Computed values

monoclinic Li₃B₁₃N₁₄ [Pc] by r2SCANh → volume 9.6 Å³ per atom
orthorhombic lanthanum cobaltite [Pnma] by r2SCAN+U → volume 11.6 Å³ per atom; vs observed: LaCoO3 (Pm-3m): volume = 11.15 Å³/atom (diffraction)